Computed values

* BaInVF6 (space group P312, no. 149): HSE06 calculated bandgap 3.57 eV
* RbCl3 (space group R-3m, no. 166): HSE06 calculated bandgap 3.92 eV
* La2Pd4GaAl3 (space group P-4m2, no. 115): MS-PBEl calculated bandgap 0.00 eV
* BaCaPb (space group Pnma, no. 62), -1.5% biaxial (100) strain at constant perpendicular cell length: GGA-PBEsol calculated bandgap 0.15 eV
* PbCd2Te3 (space group P3m1): HSE06 calculated bandgap 1.48 eV
* C4H9N5 (space group C2/c, no. 15), ε_biax = -0.5% in the (001) plane: B3PW91 calculated bandgap 7.29 eV
* GeTi2C2Sn (space group I-4m2, no. 119): HISS (remark: doubtful) calculated bandgap 0.41 eV
* MnFe3Co3Ni (space group P4mm, no. 99): r²SCAN calculated bandgap 0.00 eV
* LaZr2Ru2 (space group I4/mmm, no. 139): BEEF-vdW calculated bandgap 0.00 eV
* In2Al2As3Sb (space group R3m, no. 160): LAK calculated bandgap 0.26 eV
* TiNbTe (space group P4/nmm, no. 129): TPSS calculated bandgap 0.00 eV
* Na2AgRhCl6 (space group Fm-3m, no. 225): GGA-PBEsol calculated bandgap 0.49 eV
* Pd3Ir (space group P6_3/mmc, no. 194): LDA calculated bandgap 0.00 eV
* MnRhCoGe (space group F-43m, no. 216): AM05 calculated bandgap 0.00 eV
* YScTi2V2Ir4 (space group C222, no. 21), -4.5% biaxial (001) strain at constant perpendicular cell length: LDA calculated bandgap 0.00 eV
* Nb2CrMn3Co6 (space group C2/m, no. 12): LDA calculated bandgap 0.00 eV
* Ag3AsS4 (silver thioarsenate) (space group Pmn2_1, no. 31), P = 1 GPa: r²SCAN calculated bandgap 1.01 eV
* TiSnPtS6 (space group P-31c, no. 163): HSE06 calculated bandgap 1.47 eV
* calcite-type gallium borate, at the lattice parameters of IrBO3: RS-DDH calculated bandgap 6.18 eV
* AuBiTe (space group C2/c, no. 15), ε_biax = +1.6% in the (001) plane: PBEsol0 calculated bandgap 0.90 eV
* C15 ZrFe2 (space group Fd-3m, no. 227), ε_biax = -0.5% in the (001) plane: AM05 calculated bandgap 0.00 eV
* SrTa2O6 (space group C2/m): BEEF-vdW calculated bandgap 4.20 eV [experiment: SrTa2O6 (Pnma): band gap = 4.4 eV (powder, diffuse-reflection absorption spectroscopy)]
* Ga2SbP (space group Pmc2_1, no. 26): GW (G0W0@HSE06) calculated bandgap 1.11 eV
* InGeS3 (space group C2/m, no. 12), P = 1 GPa: evGW0@r²SCAN calculated bandgap 1.96 eV
* Hf4Ru3Co (space group Pmmm, no. 47): MS0 calculated bandgap 0.00 eV
* SrCoSb (space group P6_3/mmc, no. 194): HSE06 calculated bandgap 0.00 eV
* V2TeSe6 (space group C2/m): HSE06 calculated bandgap 0.00 eV
* CaZrTeO6 (space group P312, no. 149): MS2 calculated bandgap 3.27 eV
* MnPd8 (space group I4/mmm), -1.5% biaxial strain in the (110) plane, other dimensions held: HSE12 calculated bandgap 0.00 eV
* Ge4SiC3 (space group Pmm2, no. 25), P = 2 GPa: rev-vdW-DF2 (remark: doubtful: the gap is so narrow that the bands may be crossed or inverted) calculated bandgap 0.05 eV
* CsInAs (space group C2/m, no. 12): HSE06 calculated bandgap 0.98 eV
* BeCdSe2 (space group I-42d, no. 122): DD-RSH-CAM calculated bandgap 3.11 eV